First-principles data

Within r²SCAN+U, Cu3ZnBeO5 [Pmna] is found to have a net magnetic moment μ of 0.00 μB per atom.

Within r²SCAN+U, copper metasilicate [Pbcm, #57] is found to have a shear modulus G of 52 GPa and a Young's modulus of 115 GPa.

ilmenite-type CuVO3 [R-3, #148] was studied in r2SCAN, where its ρ_calc equals 5.47 g/cm³, its energy above the lowest-energy combination of other phases equals -4 meV atom⁻¹ and its cohesive energy equals 5.33 eV atom⁻¹.

Within r²SCAN+U, Al3CrO6 [P321, #150] is found to have a formation energy per atom of -3.10 eV atom⁻¹.

LiAg3Se2 [P-3m1, #164] was studied in HSE06 with spin-orbit coupling, where its magnitude of the HSE06 energy of the closest Weyl/Dirac node relative to the Fermi level equals 0.02 eV, its HSE06 separation of the Weyl nodes closest to the Fermi level equals 0.00 Å⁻¹, its minimum bandgap over a sphere centred on the nearest Weyl or Dirac node, calculated with HSE06 equals 0.144 eV and its log₁₀ of the HSE06 free-electron density n (cm⁻³) at 300 K equals 18.6.

Within r²SCAN+U, Cu9Nb10F60 [I4/m] is found to have a formation energy per atom of -2.86 eV atom⁻¹.

Within r²SCAN+rVV10, BF3·HF [P-1, #2] is found to have a formation energy per atom of -2.55 eV atom⁻¹.

Within r2SCAN, Na2SnTeO6 [P21/c, #14] is found to have a net magnetic moment μ of 0.00 μB per atom.

Measurements on La2NiMnO6 (P21/c) find a net moment of 0.495 μB/atom (roughly, at 5 K, from the saturation magnetisation, on a polycrystal). Measurements on La2NiMnO6 (double perovskite) find an ordered moment of 3 μB (ceramic, for Mn, neutron diffraction). Within r²SCAN+U, lanthanum nickel manganite [R32, #155] is found to have a highest magnetic moment on any atom of 2.74 μB, a saturation magnetic polarisation Js of 0.00 T and an energy of the lowest non-ferromagnetic order relative to the ferromagnetic state of -24 meV per magnetic atom.

BeBPO4F2 [Fdd2, #43] was studied in r²SCAN0, where its net magnetic moment μ equals 0.00 μB per atom.

Ag2InGe [P21/m, #11] was studied in r2SCAN, where its formation energy per atom equals -0.01 eV atom⁻¹.

Fe6PdCuAl8 [P4/mmm, #123] was studied in r2SCAN, where its highest magnetic moment on any atom equals 2.44 μB, its saturation magnetic polarisation Js equals 0.01 T and its absolute spin polarisation at the Fermi level equals 5 %.